Computed values

Within hybrid DFT (HSE06), Ge$_5$SiN$_8$ (R-3m) is found to have a calculated largest spacing between adjacent energy levels near the Fermi level of 3.483 eV and a calculated occupied-unoccupied gap of 3.483 eV.

Within HSEsol, a neutral Si vacancy (next to 3 Ge and 1 Si) in GeSi3 (R3m) (28-atom cell) is found to have a calculated largest spacing between adjacent energy levels near the Fermi level of 0.501 eV and a calculated occupied-unoccupied gap of 0.000 eV.

A neutral Al-on-Ga antisite in GaAlO$_3$ (R-3) (40-atom supercell) was studied in DFT (r2SCAN), where its calculated largest spacing between adjacent energy levels near the Fermi level equals 5.072 eV and its calculated occupied-unoccupied gap equals 5.072 eV. As measured, GaAlO3 (alloy, R-3c) has a band gap of 6.45 eV (film, XPS energy-loss onset).

Within DFT (PBEsol), GeSi$_2$ (P3m1) is found to have a calculated largest spacing between adjacent energy levels near the Fermi level of 0.345 eV and a calculated occupied-unoccupied gap of 0.345 eV.

Within hybrid DFT (HSE06), S substituting for As in GaAlPAs (P3m1) (1 in every 9 substituted) is found to have a calculated largest spacing between adjacent energy levels near the Fermi level of 2.031 eV and a calculated occupied-unoccupied gap of 0.000 eV.

Within HSE06@PBE, In2GaAl3N6 (P3m1) is found to have a calculated largest spacing between adjacent energy levels near the Fermi level of 2.233 eV and a calculated occupied-unoccupied gap of 2.233 eV.

A neutral Se-on-S antisite (site 4 of 5) in Mo$_4$S$_5$Se$_3$ (P3m1) (36-atom supercell) was studied in PBE+D3(BJ), where its calculated largest spacing between adjacent energy levels near the Fermi level equals 0.584 eV and its calculated occupied-unoccupied gap equals 0.584 eV.

A neutral native Ge interstitial in GeSi$_5$N$_8$ (Pm) (28-atom supercell) was studied in HSE06@PBE, where its calculated largest spacing between adjacent energy levels near the Fermi level equals 3.257 eV and its calculated occupied-unoccupied gap equals 0.537 eV.

Within HSE03, BaCa$_3$Zn$_2$N$_4$ (Amm2) is found to have a calculated largest spacing between adjacent energy levels near the Fermi level of 1.052 eV and a calculated occupied-unoccupied gap of 1.052 eV.

P substituting for O in stishovite (silicon dioxide) (-3.6% (001) epitaxial strain, dopant fraction 1/16) was studied in DFT (PBE), where its calculated largest spacing between adjacent energy levels near the Fermi level equals 1.485 eV and its calculated occupied-unoccupied gap equals 0.560 eV. In experiments on undoped SiO2 (P42/mnm), the optical gap is 8.75 eV (single crystal, 290 K, optical absorption threshold).

Within HSE06@PBE, As substituting for P (site 2 of 2) in Al2PSb (Ima2) (1 in 8) is found to have a calculated largest spacing between adjacent energy levels near the Fermi level of 0.912 eV and a calculated occupied-unoccupied gap of 0.912 eV.

Se substituting for Cl in CsO$_3$Cl (P2$_1$/m) (Se doping level: 12.5%) was studied in DFT (r2SCAN), where its calculated largest spacing between adjacent energy levels near the Fermi level equals 4.737 eV and its calculated occupied-unoccupied gap equals 1.303 eV.

Si substituting for P (8-fold site) in Sr$_3$P$_4$ (Cc) (1 in every 16 substituted) was studied in PBE0, where its calculated largest spacing between adjacent energy levels near the Fermi level equals 1.387 eV, its calculated occupied-unoccupied gap equals 1.387 eV, its M$_{tot}$ per cell equals 1 Bohr magnetons and its max. atomic spin moment m$_s$ equals 0.128 Bohr magnetons.

trisodium vanadate (I-42m) (ε$_{biaxial}$ = +2.4%, strain plane (001)) was studied in hybrid DFT (HSE06), where its calculated largest spacing between adjacent energy levels near the Fermi level equals 5.478 eV and its calculated occupied-unoccupied gap equals 5.478 eV.

Within DFT (PBE), a neutral vacancy on the Sc sublattice (site 2 of 2) in Sc$_2$InAlO$_6$ (R3) (40-atom supercell) is found to have a calculated largest spacing between adjacent energy levels near the Fermi level of 3.155 eV and a calculated occupied-unoccupied gap of 0.261 eV.

Within hybrid DFT (HSE06), Sc substituting for Al (site 1 of 2) in AlBN2 (P3m1) (under -2% of biaxial strain in the (0001) plane (on the ordered crystal's own axes), 1 in 8) is found to have a calculated largest spacing between adjacent energy levels near the Fermi level of 4.134 eV and a calculated occupied-unoccupied gap of 4.134 eV.